Computed values

compound, symmetry, case, experimental value, method, remark, result
bismuthinite (Bi₂S₃), -, +1.5% (100) biaxial strain, unstrained Bi2S3 (Pnma): volume 24.91 Å³/atom (diffraction), MACE-MPA-0+D3(BJ) (machine-learned potential), -, volume per atom 24.7 Å³/atom
PtPd₃Sc₂, "R3̄m, #166", in the Sc₂Co₃Pt lattice, -, SevenNet-l3i5 (machine-learned potential), without LO-TO splitting, top zone-centre optical mode 483 cm⁻¹
chalcopyrite BeSiN₂, -, -, -, PBEsol, -, formation energy from the elements -1.37 eV per atom
TlRb₂NaI₆, "R3̄, #148", -, -, SevenNet-0 (machine-learned potential), -, volume per atom 47.5 Å³/atom